First-principles data

Mg5SeS4 [R-3m] by HSE06 => theoretical minimum vertical gap between the valence and conduction bands 3.95 eV
FeMoF6 [P2/c] by r2SCAN+U => theoretical minimum vertical gap between the valence and conduction bands 1.83 eV
Ac1 Cu1 Se3 Sr1 [Cmcm] by HSE06 => theoretical minimum vertical gap between the valence and conduction bands 2.56 eV, crystal density 6.05 g/cm3, energy above the lowest-energy combination of other phases 30 meV atom⁻¹
Cd1 Cu2 Te5 Y2 [R3m] by HSE06 => theoretical minimum vertical gap between the valence and conduction bands 1.80 eV
Ba2 O6 Sn1 Ti1 [Fm-3m] by r2SCANh => theoretical minimum vertical gap between the valence and conduction bands 4.41 eV, crystal density 6.72 g/cm3, energy above the lowest-energy combination of other phases -2 meV atom⁻¹
Ca1 Se2 Zr1 [P6_3/mmc] by HSE06 => theoretical minimum vertical gap between the valence and conduction bands 0.98 eV
Hg3 Se4 Tl2 [Pnma] by HSE06 => theoretical minimum vertical gap between the valence and conduction bands 1.70 eV [measured: Hg3 Se4 Tl2 (C2/c): optical gap = 1.57 eV (at an unstated temperature)]
CsMgF3 [Pm-3m] by HSE06 => theoretical minimum vertical gap between the valence and conduction bands 9.12 eV